Simulation summary

Within SevenNet-l3i5 (machine-learned potential), ordered CdS0.5Se0.5 (P3m1, No. 156) (+0.75% biaxial strain in the (0001) plane) is found to have an atomic volume of 28.3 Å3/atom. BaMnSb2 (I4/mmm, No. 139) (at 1 GPa) was studied in GGA-PBEsol, where its atomic volume equals 28.2 Å3/atom. When BaMnSb2 (I4/mmm) at ambient pressure is measured, the volume is 31.22 Å³/atom (diffraction). Within GGA-PBEsol, RuNi3Ge3Si (Pm) (-2.4% biaxial strain in the (001) plane) is found to have an atomic volume of 12.9 Å3/atom. Within GFN1-xTB (tight binding), 1T-WS2 (P-3m1, No. 164) is found to have an atomic volume of 16.3 Å3/atom. Experimentally, WS2 (R3m) has a volume of 17.74 Å³/atom (diffraction). Within r2SCAN+rVV10, ordered HgS0.5Se0.5 (P3m1, No. 156) is found to have an atomic volume of 27.5 Å3/atom. Within WC, hcp Ru (P63/mmc, No. 194) (at 6 GPa) is found to have an atomic volume of 13.2 Å3/atom. Measurements on Ru (P63/mmc) at ambient pressure find a volume of 13.55 Å³/atom (diffraction). Sr2HfZrO6 (Amm2, No. 38) was studied in GGA-PBE, where its atomic volume equals 14.4 Å3/atom. Within MACE-MPA-0 (machine-learned potential), ordered Sn0.375Si0.125Ge0.5 (P-43m, No. 215) is found to have an atomic volume of 26.8 Å3/atom.